r²SCAN run on Si: silicon with 3 C, 1 O and 1 H added, in charge state −1, structure 0299fc finished: energy relative to the starting structure = -2.06 eV
r²SCAN run on bridgmanite (MgSiO3) (Pnma, No. 62) finished: atomic volume = 8.1 A^3/atom [lab value: volume 8.12 Å³/atom (diffraction)]
HSE06+D3 run on PbSnP2S6 (P2_1, No. 4) finished: formation energy = -0.48 eV atom⁻¹
r²SCAN run on LaPt (Pm-3m, No. 221) finished: calculated band-gap energy = 0.00 eV [lab value: LaPt (Cmcm): band gap 0 eV (a metal, no gap)]
r2SCAN+rVV10 run on RaYbSbH (P4/nmm, No. 129) finished: theoretical density = 7.82 g/cc, E_compound − E_competing phases = 34 meV per atom, energy of cohesion = 3.24 eV atom⁻¹
r²SCAN run on TiS (P-6m2, No. 187), (20-21) slab finished: surface energy = 1.71 J m-2
r2SCAN+U run on NaBiO3 (R3c, No. 161) finished: calculated smallest direct band-gap energy E_g,dir = 0.79 eV
VASP (PBEsol) run on Zn-doped CuGaSe2 (10^19 cm⁻³) grown at 850 °C with an anion share of 1 and a Cu share of 1 finished: acceptor transition level relative to the VBM = 0.0408 eV, log10 of the number of compensating elementary charges per cm³ = 19.69, supersaturation expressed as a chemical potential difference = -0.641 eV
GGA-PBE run on ThB4 (P4/mbm, No. 127), (100) slab finished: workfunction = 3.40 eV
GGA-PBE run on LaRh (Cmcm, No. 63) finished: formation energy = -0.71 eV atom⁻¹ [lab value: formation enthalpy -113 kJ/mol (298 K, high temperature calorimetry)]
r²SCAN run on Cs2CdSnO4 (I-4) finished: atomic volume = 21.2 A^3/atom
r2SCAN+rVV10 run on RbLuSe2 (P63/mmc) finished: atomic volume = 29.0 A^3/atom [lab value: RbLuSe2 (R-3m): volume 29.06 Å³/atom (153 K, diffraction)]
r2SCAN+D4 run on YBi2O4Cl (P4/mmm, No. 123) finished: theoretical density = 7.62 g/cc, E_compound − E_competing phases = -84 meV per atom
r²SCAN run on pyrochlore Y2Ti2O7 (Fd-3m) finished: magnetization M = 0.00 μ_B/atom
r2SCAN+rVV10 run on ThCu2Sb2 (P-3m1, No. 164) finished: formation energy = -0.45 eV atom⁻¹
r2SCAN+rVV10 run on ordered Ba0.2Ca0.8Te (I4/mmm, No. 139) finished: formation energy = -1.91 eV atom⁻¹
HSE06 run on TbBi2O4Cl (P4/mmm) (remark: 4f levels left out) finished: calculated smallest direct band-gap energy E_g,dir = 2.75 eV
r²SCAN run on Ba2ZnO2Te (P4/mmm) finished: atomic volume = 22.2 A^3/atom
r2SCAN+rVV10 run on SrTiTeO6 (P312, No. 149) finished: atomic volume = 13.8 A^3/atom
RPBE run on KSrFe4P4 (Cmmm, No. 65), (001) slab finished: dissociation barrier of adsorbed N2 (RPBE) = 1.83 eV, dissociative adsorption barrier of gas-phase N2 (RPBE) = 0.92 eV, final-state energy E_FS for N2 dissociation (adjacent fragments, RPBE) = -0.91 eV, RPBE transition-state energy for N2 dissociation = 0.92 eV, RPBE molecular adsorption energy of N2 = -0.91 eV
GGA-PBEsol run on LaRhGe (Pnma, No. 62) finished: atomic volume = 20.0 A^3/atom
r²SCAN run on SrAl2GeO6 (C2/c, No. 15) finished: theoretical density = 4.48 g/cc, E_compound − E_competing phases = 66 meV per atom, energy of cohesion = 5.84 eV atom⁻¹
r²SCAN run on LaPt3 (I4_1/amd, No. 141) finished: atomic volume = 21.3 A^3/atom [lab value: LaPt3 (Pm-3m): volume 16.91 Å³/atom (diffraction)]
r²SCAN run on Rb2Pd2Pt (C2/m, No. 12) finished: atomic volume = 38.8 A^3/atom
PET-MAD corrected by r2SCAN, by classical dynamics run on Li6Al2GeO8 (P-1), element: Li, temperature: 600, vacancies: 0 finished: log₁₀ D*_Li (600 K, perfect crystal, MD with DFT-corrected potential, value or upper limit) = -5.95 cm²/s, log₁₀ σ_Li (ionic, 600 K, perfect crystal, MD with DFT-corrected potential, value or upper limit) = -0.55 S/cm, activation energy for Li diffusion in the perfect crystal from MD with a DFT-corrected potential = 0.28 eV
VASP (PBEsol, Makov-Payne) run on complex of one Y impurity and an adjacent vacancy (CN = 4 vacant site) in polar-phase HfO2 with Δμ(O) = −4.5 eV finished: relaxation energy (1st e⁻) = 1.15 eV, optical ionisation energy of the first captured electron = 2.83 eV
r2SCAN+rVV10 run on RbCdPO4 (P6_3, No. 173) finished: calculated band-gap energy = 3.62 eV
r²SCAN run on HfP2 (Pnma), (001) surface finished: surface energy = 1.39 J m-2
r²SCAN run on KSn2F5 (P3, No. 143) finished: modulus of elasticity in shear = 9 GPa, elastic modulus (E) = 24 GPa
optB86b-vdW run on AuPS4 (C2, No. 5) finished: magnetization M = 0.00 μ_B/atom
rev-vdW-DF2 run on BaTeI (C2/m, No. 12) finished: formation energy = -1.49 eV atom⁻¹
r²SCAN run on TiW2Os3N2 (P-3m1, No. 164), (01-11) slab finished: surface energy = 3.06 J m-2